1. cubic HfNiGe (hafnium nickel germanide) (space group F-43m), (001) in-plane biaxial strain of -3.6%: PET-OMat-S (machine-learned potential) volume 15.9 Å³ per atom
2. 2H-SiC, (0001) in-plane biaxial strain of +1%: PBE0@PBE calculated band gap 3.93 eV [measured: unstrained SiC (2H, P63mc): band gap 3.2 eV]
3. trigonal SrSi2 (strontium silicide) (space group P-3m1): WC elastic Debye temperature 369.4 K [measured: SrSi2 (P4332): Debye temperature 380 K (polycrystal, from elastic constants, quoted from Hashimoto et al.)]
4. tetragonal Ga2AlN3 (gallium aluminum nitride) (space group I-4m2): TASK mean electron mass 0.24 electron masses
5. B2 AuZn, under uniaxial strain of -0.5% in the [111] direction: GGA-PBE volume 16.2 Å³ per atom [measured: unstrained AuZn (Pm-3m): volume 16.23 Å³/atom (diffraction)]
6. CaF2 (space group Fm-3m), -1% biaxial strain in the (111) plane: HSE06@PBE calculated smallest direct gap 9.832 eV [measured: unstrained CaF2 (fluorite, Fm-3m): smallest direct gap 11.7 eV (single crystal, Γ15-Γ1 interband transition, above exciton peak, reflection spectra)]
7. cubic Ti4C3N (space group Pm-3m): PET-OMAD-S (machine-learned potential) energy of formation -1.23 eV per atom
8. trigonal BaSi2 (space group P-3m1): GGA-PBEsol resistivity at 300 K 26.7 μΩ cm